Calculated properties

Within r2SCAN, tetragonal Ti4TaMn5 [P4/mmm] is found to have a volume of 13.9 Å³/atom. Within r2SCAN, BiNb4Se8 [Imm2] is found to have a volume of 24.0 Å³/atom. orthorhombic BaLaNi2 [Amm2] was studied in r2SCAN, where its volume equals 27.4 Å³/atom. Within r2SCAN+rVV10, CsSbP2S7 [C2] is found to have a volume of 26.6 Å³/atom. Within r2SCAN, rhombohedral Li8NpO6 [R-3] is found to have a volume of 9.6 Å³/atom. Within r2SCAN+rVV10, triclinic LiBr7 [P-1] is found to have a volume of 30.4 Å³/atom. rhombohedral Sc4Ni2RhAu [R-3m] was studied in r2SCAN, where its volume equals 16.9 Å³/atom. Within r2SCAN, monoclinic Ca2Sc3S6 [C2/m] is found to have a volume of 21.4 Å³/atom. Within r2SCAN+rVV10, Cs2CuMgCl5 [Cmc21] is found to have a volume of 29.2 Å³/atom. tetragonal La2MgMnC [P4/mmm] was studied in r2SCAN, where its volume equals 23.7 Å³/atom. Within r2SCAN, cubic MgTiNiZn [F-43m] is found to have a volume of 14.4 Å³/atom. trigonal Nb3V8Sn [P3m1] was studied in r2SCAN, where its volume equals 15.2 Å³/atom. Within r2SCAN+rVV10, monoclinic K3USn2Te6 [C2/m] is found to have a volume of 35.9 Å³/atom. Within r2SCAN, cubic FeNiRuAl [F-43m] is found to have a volume of 12.5 Å³/atom. Within r2SCAN+rVV10, SrAuBi [P-6m2] is found to have a volume of 30.0 Å³/atom. When SrAuBi (P63/mmc) is measured, the volume is 28.80 Å³/atom (diffraction). Within r2SCAN, tetragonal MnAgAl2 [P4/mmm] is found to have a volume of 15.0 Å³/atom.